DFT results

We ran r²SCAN on ZnCd3O4 (space group Pm-3m) and found that its electronic DOS g(E<sub>F</sub>) is 0.014 states/eV per atom. We ran r2SCAN+D3(BJ) on trigonal SnPtS<sub>4</sub> (space group P3m1, #156) and found that its theoretical min. direct gap is 1.812 eV. We ran CHGNet 0.3.0 (machine-learned potential) on orthorhombic AgAl (space group Cmmm, #65) and found that its cell volume per atom is 17 A^3/atom. In experiments on AgAl (R-3m), the volume is 17.18 Å³/atom (diffraction). When spinel ZnCr<sub>2</sub>Se<sub>4</sub> (-1.6% uniaxial strain along [111]) is calculated with SevenNet-0 (machine-learned potential), the E<sub>strain</sub> is 1.170 meV/atom and the uniaxial normal stress (compression negative) is -1.085 GPa. When trigonal NbSnSSe<sub>3</sub> (space group P3m1, #156) is calculated with r2SCAN+rVV10, the theoretical density is 5.747 g/cm3, the mean nearest-neighbor separation is 2.631 Å, the a is 3.569 Å, the cell parameter along the c axis is 25.18 Å and the ⟨d<sub>NN</sub>⟩ (Sn site, 6-fold coordination) is 2.679 Å. When monoclinic CuCr<sub>2</sub>F<sub>7</sub> (space group C2/c, #15) is calculated with PBE+U, the E<sub>form</sub> is -2.7 eV/atom. When orthorhombic TiSi<sub>2</sub>O<sub>6</sub> (space group C222, #21) (-0.8% uniaxial strain along [010]) is calculated with GGA-PBE (remark: without LO-TO splitting), the highest-frequency Γ mode without LO–TO splitting is 1131 1/cm. When rhombohedral Zn<sub>2</sub>AsI (space group R3m, #160) is calculated with r2SCAN+D3(BJ) (remark: doubtful: it includes the strain energy of another functional's geometry), the E<sub>form</sub> is -0.4 eV/atom. When trigonal ordered Ge<sub>0.75</sub>Si<sub>0.25</sub> (space group P3m1, #156) (-1.5% biaxial strain in the (0001) plane) is calculated with GFN1-xTB (tight binding) (remark: without LO-TO splitting), the highest-frequency Γ mode without LO–TO splitting is 342 1/cm. We ran GGA-PBEsol on L12 TiCo<sub>3</sub> (at 16 GPa) and found that its cell volume per atom is 10 A^3/atom. In the lab, TiCo3 (Pm-3m) at ambient pressure shows a volume of 11.38 Å³/atom (diffraction). We ran PET-MAD-S 1.6 (machine-learned potential) on cubic YAl<sub>2</sub> (space group Fd-3m, #227) (+1% biaxial strain in the (001) plane) and found that its E<sub>strain</sub> is 2.164 meV/atom and its average of the two in-plane principal stresses (tension taken as positive) is 1.708 GPa. When tetragonal ordered YSc<sub>0.5</sub>In<sub>0.5</sub>N<sub>2</sub> (space group I-4m2, #119) (+3% biaxial strain in the (001) plane) is calculated with MACE-MPA-0 (machine-learned potential), the E<sub>strain</sub> is 21.62 meV/atom and the average of the two in-plane principal stresses (tension taken as positive) is 7.845 GPa. We ran GGA-PBE on willemite-II Si<sub>3</sub>N<sub>4</sub> (at 15 GPa) and found that its low-frequency dielectric constant is 9. Experimentally, Si3N4 (phase not stated) at ambient pressure has a static permittivity of 7 (microwave). We ran LDA on tetragonal ordered TlI<sub>0.5</sub>Br<sub>0.5</sub> (space group P4/mmm, #123) and found that its E<sub>form</sub> is -0.9 eV/atom. We ran GW (G0W0 from PBE) on zincblende GaP and found that its theoretical E<sub>gap</sub> is 2.1 eV. In the lab, it shows a band gap of 2.26 eV (300 K). We ran LDA on W2SeTe3 (space group Pm) and found that its cell volume per atom is 23 A^3/atom.